Simulation summary

TaS2 [R-3m]
functional: r²SCAN+D3(BJ)
electronic DOS in a window of about ±0.4 eV centered on the Fermi energy: 0.460 states/eV per atom

layered hexagonal MgMoN<sub>2</sub>, Bi<sub>Mg</sub> center, 1 in 8
functional: rev-vdW-DF2
remark: doubtful: it includes the strain energy of another functional's geometry
energy of substitution: 8.4 eV

LaPd<sub>4</sub>Zn<sub>7</sub>Ga [#8], close pair
functional: HSEsol
remark: doubtful: the cells may differ in a second way, such as a distortion that only some of them made, so their differences needn't come from the stated change
electronic DOS in a window of about ±0.4 eV centered on the Fermi energy: 0.373 states/eV per atom

GeO<sub>2</sub> [#12], (001)-oriented surface, 15.1 Å film
functional: HISS
calculated band-gap energy: 5.7 eV
experiment: bulk GeO2 (rutile, P42/mnm): band gap 4.68 eV (10 K, optical absorption)

HfZrTa2Si2, (100) film, about 8 Å thick
functional: vdW-DF-cx
work function Φ: 3.7 eV

W<sub>4</sub>MoS<sub>10</sub> [#160], V<sub>S</sub>[0] center (site 8 of 10), 45-atom cell
functional: HSE06+D3(BJ)
calculated largest energy gap near the Fermi level: 0.957 eV
calculated E<sub>LUMO</sub> − E<sub>HOMO</sub>: 0.957 eV

Sr6In2NF [Fm-3m], Sn substituting for In, 1 in 8
functional: DFT-r2SCAN
remark: doubtful
electronic DOS in a window of about ±0.4 eV centered on the Fermi energy: 0.571 states/eV per atom

HfOsAs [P31m], neutral Os vacancy, 27-atom cell, from the pure elements
functional: DFT-PBEsol
formation energy E<sub>f</sub>: 0.2 eV

CaCu<sub>2</sub>GaGe [#44], (010)-oriented surface, 12.2 Å film
functional: DFT-r2SCAN
mean nearest-neighbour (NN) spacing: 2.520 Å
extent of the slab's atomic coordinates along the surface normal: 10.46 Å
shortest interatomic distance: 2.345 Å

CuNi<sub>5</sub>Se<sub>8</sub> [#216]
functional: MACE-MPA-0 (machine-learned potential)
bulk modulus: 87 GPa

HfSnO<sub>4</sub> [#47], Cl<sub>O</sub> center (next to 1 Hf and 2 Sn), 3.12% Cl
functional: DFT-r2SCAN
a-axis length: 3.228 Å
lattice parameter b: 6.787 Å
c: 6.960 Å
mean dopant-site bond length (CN = 3): 2.451 Å
volume change per atom: 2.925 %

In<sub>5</sub>Ga<sub>3</sub>Te<sub>2</sub>Se<sub>6</sub> [#8]
functional: DFT (LDA)
calculated min. direct gap: 0.416 eV

Mn<sub>3</sub>FeNi<sub>12</sub> [#65], V<sub>Ni</sub>[0] center (site 3 of 5), 32-atom cell
functional: DFT-r2SCAN
electronic DOS in a window of about ±0.4 eV centered on the Fermi energy: 0.617 states/eV per atom
spin polarization ratio near the Fermi energy: -40.94 %
net magnetic moment of the simulation cell (spin only): 43.57 μB
largest atomic spin magnetic moment: 3.720 μB

Mn<sub>4</sub>RhCo<sub>3</sub> [#139], (100)-oriented surface, 8.1 Å film
functional: BEEF-vdW
total magnetic moment per atom: 2.3 Bohr magnetons per atom

SrNi<sub>3</sub> [#166]
functional: DFT-PBEsol
cell volume per atom: 15 Å3/atom

Ag<sub>6</sub>Cu [#166], (11-20)-oriented surface, 4.3 Å film
functional: WC
remark: doubtful: it includes the strain energy of another functional's geometry
surface energy σ: 1.4 J m⁻²

WCo [R-3m], (11-20) surface, 5.4 Å film
functional: DFT-r2SCAN
work function Φ: 4.2 eV

Hf<sub>4</sub>GaAsN<sub>2</sub> [#187]
functional: DFT-HSE06
remark: doubtful: it includes the strain energy of another functional's geometry
ΔE<sub>f</sub>: -1.2 eV/atom

Hf<sub>3</sub>TaSe<sub>8</sub>, V<sub>Se</sub>[0] center (site 4 of 4) in a sheet, 36-atom cell, from the pure elements
functional: DFT-PBEsol
formation energy E<sub>f</sub>: 2.7 eV

beta-Al<sub>2</sub>TiO<sub>5</sub> [#63], Zn<sub>Ti</sub> center, 1 in 6
functional: DFT-PBEsol
energy of substitution: 8.8 eV

MgAgF4 [P21/c]
functional: DFT-HSE06
electronic DOS in a window of about ±0.4 eV centered on the Fermi energy: 0.211 states/eV per atom

MnFe5 [P6/mmm]
functional: PBEsol+SOC
remark: doubtful: the cell and its end members may not have kept one structure
enthalpy of mixing ΔH<sub>mix</sub> with respect to pure P6/mmm iron and P6/mmm manganese: 5.396 meV/atom

SrW<sub>2</sub>O<sub>6</sub> [#12], (010)-oriented surface, 17.6 Å film
functional: DFT-HSE06
surface energy σ: 0.9 J m⁻²

RuBiAs [P21/c], (010) surface, 9.7 Å film
functional: DFT-r2SCAN
mean nearest-neighbour (NN) spacing: 2.472 Å
extent of the slab's atomic coordinates along the surface normal: 8.509 Å
shortest interatomic distance: 2.340 Å